Crystal & Symmetry & Case & observed & Functional & Remark & Result \\
\hline
Ti2Si3C5 & P3m1 & +1% uniaxial strain along [0001] & - & DFT-PBE & - & theoretical electronic band gap 1.18 eV \\
W2Mo & No. 164 & biaxially strained by -1.5% in the (0001) plane & - & PET-MAD-S 1.6 (machine-learned potential) & without LO-TO splitting & top zone-centre optical mode 212 cm⁻¹ \\
SnNb2Se6 & - & two-dimensional crystal, lattice parameters set to SnNb2S6 values & - & DFT-PBE & doubtful & mean density of states in a window of roughly ±0.2 eV centred on E_F 0.437 states/eV per atom \\
CsCoP3O9 & P1 & - & - & PBE+U & - & V/N 16.9 Å3/atom \\
Zr3Sn3N8 & No. 174 & - & - & DFT-PBEsol & doubtful & V/N 16.9 Å3/atom \\
wurtzite silicon carbide & - & - & SiC (3C, F-43m): smallest direct gap = 6.0 eV (298 K) & DFT-PBEsol & - & theoretical smallest direct gap 3.812 eV \\
MoTiC2 & No. 164 & - & - & DFT-PBE & - & V/N 10.8 Å3/atom \\
bct tin & No. 139 & initial space group: Immm & Sn (α, Fd-3m): band gap = 0.0 eV (300 K) & DFT (LDA) & - & theoretical electronic band gap 0.00 eV \\
stishovite (SiO2) & P42/mnm & - & formation enthalpy = -874.4 kJ/mol, or -3.0207 eV/atom (stishovite, 298 K) & BLYP & - & ΔH_f -2.57 eV/atom \\
hexagonal Na3Sb & P63/mmc & - & formation enthalpy = -200 kJ/mol, or -0.53 eV/atom (298 K, thermochemical tables) & PET-OMat-S (machine-learned potential) & - & ΔH_f -0.43 eV/atom \\
YSc2Al2N5 & I4mm & - & - & vdW-DF-C09 & - & ΔH_f -1.88 eV/atom \\
Al2B2N3As & No. 187 & lattice parameters set to Al2B2N3P values & - & rVV10 & - & mean nearest-neighbor separation 1.862 Å; average of the 3 shortest interatomic distances from the As site 1.862 Å \\
ZrTi2Si2Ge & Cmmm & at 15 GPa & - & DFT-PBEsol & - & mean density of states in a window of roughly ±0.2 eV centred on E_F 0.501 states/eV per atom \\
NaLaZr2O6 & No. 121 & (001) biaxial strain, ε_∥ = +3%, ε_⊥ = 0 & - & DFT-PBE & - & mean nearest-neighbor separation 2.227 Å; min. Na–1NN distance 2.756 Å; first-shell Na bond distance (max.) 2.953 Å \\
Al2AsSb & P-4m2 & - & - & DFT-PBE & - & compression modulus 56 GPa \\
YCl3 (yttrium chloride) & No. 176 & -1.6% [0001] uniaxial strain & unstrained YCl3 (C2/m): volume = 31.05 Å³/atom (diffraction) & DFT (r2SCAN) & - & V/N 24.3 Å3/atom \\
Hf3Ta3Al6C10 & P-3m1 & - & - & PET-OMat-S (machine-learned potential) & - & V/N 11.6 Å3/atom \\
spinel magnesium orthosilicate & - & biaxially strained by -1% in the (001) plane & - & DFT-PBEsol & doubtful & directional harmonic mean hole mass ⟨1/m_h*⟩⁻¹ 8.170 m_e \\
LuS (lutetium monosulfide) & No. 216 & - & LuS (Fm-3m): volume = 19.12 Å³/atom (diffraction) & PET-MAD-S 1.6 (machine-learned potential) & - & V/N 25.6 Å3/atom \\
CoSe (cobalt(II) selenide) & No. 194 & -2.4% [0001] uniaxial strain & unstrained CoSe (P63/mmc): volume = 15.12 Å³/atom (diffraction) & DFT-PBEsol & - & V/N 13.8 Å3/atom \\
SrCaZr2O6 & No. 44 & pressurized to 5 GPa & - & DFT (LDA) & - & theoretical smallest direct gap 3.721 eV \\
ZrTiN2 & No. 166 & biaxially strained by +1.6% in the (0001) plane & - & LAK & - & mean density of states in a window of roughly ±0.2 eV centred on E_F 0.389 states/eV per atom; strain energy per atom 8.453 meV/atom; avg. in-plane stress (+ = tension) 7.142 GPa \\
GeSn4C & No. 156 & - & - & DFT-PBE & - & mean density of states in a window of roughly ±0.2 eV centred on E_F 0.324 states/eV per atom \\
SrHg & No. 221 & lattice parameters set to CaHg values & - & PBE+D3 & - & compression modulus 66 GPa \\
Ni4Zn & No. 166 & -0.8% [0001] uniaxial strain & - & MACE-MPA-0 (machine-learned potential) & - & V/N 11.3 Å3/atom \\
GaPO4 & I-4 & +3.6% uniaxial strain along [110], other dimensions held & - & rSCAN & - & electron effective mass 0.56 m_e \\
InTe (indium monotelluride) & No. 160 & - & InTe (I4/mcm): formation enthalpy = -17.2 kcal/mol (298 K) & PET-MAD-S 1.6 (machine-learned potential) & doubtful: it includes the strain energy of another functional's geometry & ΔH_f -0.49 eV/atom \\
AsNbO4 & No. 33 & +1.6% [001] uniaxial strain & - & DFT-PBEsol & - & strain energy per atom 1.464 meV/atom; uniaxial tensile stress (negative in compression) 2.371 GPa \\
WCo2Al & No. 225 & spin-paired calculation & - & DFT-PBEsol & - & cell length a 5.815 Å; density 11.10 g/cc; mean nearest-neighbor separation 2.518 Å \\
CsRbPdHgI6 & No. 119 & - & - & optB88-vdW & - & theoretical electronic band gap 0.85 eV \\
LaScAl2O6 & No. 121 & - & - & DFT (r2SCAN) & - & V/N 10.2 Å3/atom \\
TiCrP & No. 189 & pressurized to 20 GPa & TiCrP (P-62m) at ambient pressure: volume = 12.96 Å³/atom (diffraction) & DFT-PBEsol & - & V/N 11.5 Å3/atom \\